DFT results

orthorhombic HfTi₂Mo [Immm, No. 71], using the HfTi₂Cr cell parameters by r2SCAN (remark: without LO-TO splitting) → highest Γ-point phonon frequency 259 cm⁻¹
rhombohedral RbK₂LaCl₆ [R3, No. 146], uniaxially strained by +1.5% along [0001] by PBEsol (remark: without LO-TO splitting) → highest Γ-point phonon frequency 242 cm⁻¹
cubic FeSi [Pm3̄m, No. 221], +2% biaxial (110) strain at constant perpendicular cell length by HSE06 (remark: without LO-TO splitting) → highest Γ-point phonon frequency 316 cm⁻¹ [measured: unstrained FeSi (cubic, P213): highest zone-centre phonon = 466 cm⁻¹ (single crystal, 20 K, infrared reflectivity with Kramers-Kronig analysis)]
cubic TaRhGe [F4̄3m, No. 216] by PBEsol (remark: without LO-TO splitting) → highest Γ-point phonon frequency 242 cm⁻¹
rhombohedral Al4C3 [R-3m], +1.2% uniaxial strain along [11-20] by r2SCAN (remark: without LO-TO splitting) → highest Γ-point phonon frequency 887 cm⁻¹ [measured: unstrained Al4C3 (R-3m): highest zone-centre phonon = 864.4 cm⁻¹ (powder, Raman)]
tetragonal W₃TaSi₈ [P4/mmm, No. 123] by PET-OMAD-S (machine-learned potential) (remark: without LO-TO splitting) → highest Γ-point phonon frequency 423 cm⁻¹
zinc-blende Si₀.₅Ge₀.₅ [F4̄3m, No. 216], uniaxially strained by +0.75% along [110] by r2SCAN (remark: without LO-TO splitting) → highest Γ-point phonon frequency 416 cm⁻¹ [measured: Si0.5Ge0.5 (diamond-type random alloy, Fd-3m): highest zone-centre phonon = 490 cm⁻¹ (film, 300 K, Raman scattering)]
tetragonal CuZn₂GaTe₄ [I4̄2m, No. 121] by r2SCAN (remark: without LO-TO splitting) → highest Γ-point phonon frequency 201 cm⁻¹
cubic AuPbBi [F4̄3m, No. 216] by MACE-MPA-0 (machine-learned potential) (remark: without LO-TO splitting) → highest Γ-point phonon frequency 78 cm⁻¹
orthorhombic ordered In₀.₇₅Ga₀.₂₅P₀.₇₅As₀.₂₅ [Amm2, No. 38], (001) in-plane biaxial strain of +2% by SevenNet-0 (machine-learned potential) (remark: without LO-TO splitting) → highest Γ-point phonon frequency 312 cm⁻¹
AlB2-type MgB₂ by LDA (remark: without LO-TO splitting) → highest Γ-point phonon frequency 709 cm⁻¹
tetragonal WPtAg [P4/nmm, No. 129], (001) in-plane biaxial strain of +2.4% by r2SCAN (remark: without LO-TO splitting) → highest Γ-point phonon frequency 213 cm⁻¹
CsScS2 [P63/mmc], -1.5% uniaxial strain along [1-100] by HISS (remark: without LO-TO splitting) → highest Γ-point phonon frequency 389 cm⁻¹
CdMg2S2Se [R3m], at 8 GPa by HISS (remark: without LO-TO splitting) → highest Γ-point phonon frequency 401 cm⁻¹
Mg2H2O3 [P-3m1] by vdW-DF-cx (remark: without LO-TO splitting) → highest Γ-point phonon frequency 3655 cm⁻¹
trigonal Zr₃C₂ [P3̄m1, No. 164] by rev-vdW-DF2 (remark: without LO-TO splitting) → highest Γ-point phonon frequency 565 cm⁻¹